First-principles data

Ge1 Ta1 (No. 198) by DFT-r2SCAN => volume 17 Å³ per atom
ReO3-type CaZrF₆, +2.4% biaxial strain in the (001) plane by DFT-r2SCAN (remark: without LO-TO splitting) => highest zone-center phonon 604 cm⁻¹; vs experimental value: unstrained CaZrF6 (Fm-3m): highest zone-centre phonon = 637 cm⁻¹ (powder, 295 K, micro-Raman)
Hf1 Pt2 S10 Ta2 (No. 12) by r²SCAN+D3(BJ) => lowest optical phonon at the zone centre (negative if imaginary) 46.15 cm⁻¹
Ga1 La1 Ni2 (No. 166) by DFT-r2SCAN => formation energy -0.5 eV per atom